First-principles data

With MACE-MPA-0 (machine-learned potential), we obtain for Nb$_5$RuSi$_2$ in P$\bar{4}$m2, no. 115 a formation energy from the elements of -0.41 eV atom⁻¹.
With N12, we obtain for ordered Cu$_2$GeTe$_{0.5}$S$_{0.5}$Se$_2$ in Cm, no. 8 (1 + 1 superlattice) a lowest photon energy hν with α ≥ 10 μm⁻¹ of 1.023 eV, an optical reflectance for 589 nm light of 34.55 %, a real refractive index (589 nm) of 3.182, a k at 589 nm of 1.399, a real refractive index (193 nm) of 2.087 and a k at 193 nm of 1.915.
Calculations on VSe2 in P-3m1 with sX-LDA yield a magnetic moment per atom of 0.44 Bohr magnetons per atom.
With PET-MAD-S 1.6 (machine-learned potential), we obtain for Ti$_2$MoRu$_4$Ag in P4/mmm, no. 123 an elastic constant C$_{44}$ of 79.14 GPa, a highest zone-center phonon frequency of the computed cell of 331.8 cm⁻¹, a ν$_H$ of 0.301, a longitudinal wave velocity of the polycrystalline aggregate of 5.619 km s⁻¹, a transverse sound velocity v$_t$ of the polycrystalline aggregate of 2.999 km s⁻¹ and a Θ$_D$ (elastic) of 407.3 K.
With DFT-r2SCAN, we obtain for CaMgCu$_2$ in P4/mmm, no. 123 an electronic DOS in a window of about ±0.4 eV centered on the Fermi energy of 0.415 states/eV per atom.
Calculations on CeCoGeH in P4/nmm, no. 129 with DFT-r2SCAN yield a calculated E$_{gap}$ of 0.00 eV.
With DFT-r2SCAN, we obtain for La$_2$Rh$_2$Pd$_2$BiSbAs$_2$ in P4mm, no. 99 (1 + 1 superlattice) a cell volume per atom of 21.2 Å^3/atom.
Calculations on ordered SrYCuSe$_{0.5}$S$_{0.5}$Te$_2$ in Amm2, no. 38 with DFT-HSE06 yield a calculated E$_{gap}$ of 1.35 eV.
Calculations on ordered PbSn$_2$S$_2$Te$_{0.5}$Se$_{0.5}$ in Cm, no. 8 (1 + 1 superlattice) with DFT-PBEsol yield a formation energy from the elements of -0.41 eV atom⁻¹.
With DFT-HSE06, we obtain for YScC$_3$N$_6$ in Cm, no. 8 (1 + 1 superlattice) a lowest photon energy hν with α ≥ 10 μm⁻¹ of 4.288 eV, an optical reflectance for 589 nm light of 14.52 %, a real refractive index (589 nm) of 2.231, a k at 589 nm of 0.000, a real refractive index (193 nm) of 2.188 and a k at 193 nm of 1.291.
With MACE-MPA-0 (machine-learned potential), we obtain for CrTi$_2$HfC$_4$ in Cm, no. 8 a G$_{VRH}$ of 178.2 GPa, a Hill-averaged Young's modulus of 433.2 GPa, a highest zone-center phonon frequency of the computed cell of 702.0 cm⁻¹, a ν$_H$ of 0.216, a longitudinal wave velocity of the polycrystalline aggregate of 8.047 km s⁻¹ and a transverse sound velocity v$_t$ of the polycrystalline aggregate of 4.845 km s⁻¹.
Calculations on LiNbFeSn in F$\bar{4}$3m, no. 216 with RPA@r2SCAN yield a formation energy from the elements of -0.28 eV atom⁻¹.
Calculations on CsPbAs in R3m, no. 160 with DFT-r2SCAN yield a formation energy from the elements of -0.48 eV atom⁻¹.
With DFT-PBEsol, we obtain for U$_2$SbAsSe$_2$ in P2$_1$/m, no. 11 (2 + 2 superlattice) an average bond length from Sb to its 8 closest atoms of 3.020 Å and an average bond length from As to its 8 closest atoms of 2.937 Å.
Calculations on ScTiGe in P4/nmm, no. 129 with rSCAN yield an electronic DOS in a window of about ±0.4 eV centered on the Fermi energy of 0.794 states/eV per atom.
With DFT-HSE06, we obtain for CaMgGeSiN$_4$ in I$\bar{4}$, no. 82 (1 + 1 superlattice) a cell volume per atom of 11.7 Å^3/atom.
Calculations on MgAl$_2$Se$_4$ in P$\bar{4}$2m, no. 111 with DFT-HSE06 (remark: doubtful) yield a hole effective mass (harmonic mean over directions) of 0.843 m_0.
Calculations on ordered Zr$_{0.5}$Ti$_{0.5}$Te$_2$ in P2/m, no. 10 with r2SCAN+D3(BJ) yield a unit-cell edge length a of 6.606 Å, a unit-cell edge length b of 3.882 Å, a unit-cell parameter c of 6.747 Å, a calculated density of 6.233 g/cm3, a mean distance to the closest neighbouring atom of 2.806 Å and an angle between the a and c axes of the conventional cell of 90.06 °. Measurements on Zr0.5Ti0.5Te2 (P2/m) find c = 6.55 Å (X-ray diffraction, on the paper's own axes).
Calculations on HfZr$_3$Ti$_3$In in P$\bar{6}$m2, no. 187 (1 + 1 superlattice) with DFT-r2SCAN yield a formation energy from the elements of -0.02 eV atom⁻¹.
With DFT-PBEsol, we obtain for ordered CaGa$_2$Sn$_{0.5}$Ge$_{0.5}$ in Cmmm, no. 65 a formation energy from the elements of -0.34 eV atom⁻¹.
Calculations on BaZn2Bi2 in I4/mmm with PET-OMat-S (machine-learned potential) yield a formation energy from the elements of -0.37 eV atom⁻¹.
Calculations on NbMoN2 in P63/mmc with PBEsol+DMFT yield a calculated E$_{gap}$ of 0.00 eV.
Calculations on B19 WIr in Pmma, no. 51 with DFT (LDA) yield a calculated E$_{gap}$ of 0.00 eV.
Calculations on ordered Sc$_{0.5}$Al$_{0.25}$Ga$_{0.25}$N in Pm, no. 6 (2 + 2 superlattice) with r2SCANh yield a calculated E$_{gap}$ of 3.78 eV.